Simulation summary

[rSCAN] TiSrO3 (P4/mbm, No. 127): V/N = 12 Å3/atom [measured: TiSrO3 (Pm-3m): volume = 11.91 Å³/atom (diffraction)]
[PBEsol] PbTiBa2O6 (Amm2, No. 38), (100)-plane biaxial strain: +3.6%, cell clamped out of plane (remark: doubtful): electron band mass = 0.91 m0
[LDA] NiCo7 (Pmm2, No. 25): magnetic moment per atom = 1.5 μB per atom
[PBE] MnAuAs (P4/nmm, No. 129) (remark: not the ground state): magnetic moment per atom = 0.0 μB per atom
[PBEsol] VTa2N3 (P-6, No. 174): density of states within about 0.2 eV of the Fermi energy = 0.188 states/eV per atom
[WC] Zr2GaSi3 (C2/m): calculated energy gap = 0.0 eV
[PBEsol] CuY2KS4 (Cmcm, No. 63): ΔE_f = -1.7 eV atom⁻¹
[LDA] SbBN2 (P-3m1): calculated energy gap = 1.2 eV
[PBE+U] Mn2Ag14O9 (P3, No. 143): largest on-site spin moment = 4.530 Bohr magnetons
[PBEsol] Si5C3 (Pm), +2% uniaxial strain along [100], other dimensions held: density of states within about 0.2 eV of the Fermi energy = 0.149 states/eV per atom, elastic strain energy = 4.492 meV per atom, σ (uniaxial, tension positive) = 6.044 GPa
[PBE] Mg2Te3O8 (C2/c, No. 15): calculated energy gap = 3.4 eV
[PBEsol] ordered Hg0.5Zn0.5S0.625Se0.375 (Cm, No. 8) (remark: doubtful: the gap is so narrow that the bands may be inverted): electron band mass = 0.04 m0
[PET-OMAD-S (machine-learned potential)] ordered BeZnS0.5Te1.5 (Cm, No. 8): ΔE_f = -0.5 eV atom⁻¹
[PBE] ordered Ba2Hf0.5Zr0.5NbO6 (P4/mmm, No. 123): ΔE_f = -3.1 eV atom⁻¹
[PBE] Hg4SeTe3 (R3m) (remark: without LO-TO splitting): highest optical phonon frequency at Γ = 148 cm⁻¹
[SevenNet-l3i5 (machine-learned potential)] Cu2PN2Br (P-6m2, No. 187) (remark: doubtful: it relaxed to a cell whose proportions differ from the given one's by over 8%): ΔE_f = 0.8 eV atom⁻¹
[PBE] Co2Pt2PdNi (C2/m), at 1.5 GPa: density of states within about 0.2 eV of the Fermi energy = 1.084 states/eV per atom, spin polarisation in the vicinity of the Fermi level = -59.37 %, largest on-site spin moment = 1.928 Bohr magnetons
[PET-OMat-S (machine-learned potential)] AlBAs2 (R3m, No. 160): V/N = 19 Å3/atom
[PBEsol+D3(BJ)] AgRbO (P4/nmm, No. 129) (remark: doubtful: it includes the strain energy of another functional's geometry): ΔE_f = -0.2 eV atom⁻¹
[PBE] tetragonal NbLaO4: V/N = 14 Å3/atom [measured: NbLaO4 (C2/c): volume = 13.85 Å³/atom (diffraction)]
[PET-OMAD-S+D3(BJ) (machine-learned potential)] AlPS2Te2 (C2, No. 5): frequency of the lowest Γ-point optical mode (negative values denote imaginary frequencies) = 28.89 cm⁻¹
[PBEsol] ordered Hf0.5Zr0.5Se2 (R-3m, No. 166), (0001)-plane biaxial strain: +3%, cell clamped out of plane: average distance from each atom to its closest neighbor = 2.657 angstrom, minimum distance from Hf to its nearest neighbors = 2.636 angstrom, longest Hf bond length in the first coordination shell = 2.958 angstrom
[PBEsol+D3] AlGaCdSe4 (I-4, No. 82): calculated energy gap = 1.8 eV
[SevenNet-0 (machine-learned potential)] Al2AgPtRu2 (P4mm, No. 99) (remark: doubtful: it relaxed to a cell whose proportions differ from the given one's by over 8%): frequency of the lowest Γ-point optical mode (negative values denote imaginary frequencies) = 64.04 cm⁻¹
[LDA] Ca2CdSnCl8 (P4mm), at 3 GPa: V/N = 24 Å3/atom
[PBE] CoLi6Cl8 Suzuki phase, -3.6% isotropic strain within the (001) plane: V/N = 18 Å3/atom [measured: unstrained CoLi6Cl8 (Fm-3m): volume = 17.99 Å³/atom (diffraction)]
[PBE] Ni3Au (Pm-3m, No. 221) (remark: doubtful): density of states within about 0.2 eV of the Fermi energy = 1.687 states/eV per atom
[PBE] GaIn2V (P4_2/mnm, No. 136): a-axis length = 6.636 angstrom, length of lattice vector c = 8.038 angstrom
[r²SCAN+rVV10] cotunnite-type SnCl2: hole effective mass m_h* harmonically averaged over directions = 1.304 m0
[TPSS] CdAu3 (Fm-3m, No. 225): V/N = 18 Å3/atom [measured: CdAu3 (P4/mmm): volume = 17.46 Å³/atom (diffraction)]
[PET-OMat-S (machine-learned potential)] In2ZnLu2Li (P-6m2, No. 187): frequency of the lowest Γ-point optical mode (negative values denote imaginary frequencies) = -34.36 cm⁻¹
[PBE] HfSc6MgO12 (C2, No. 5), -1.5% isotropic strain within the (001) plane: V/N = 14 Å3/atom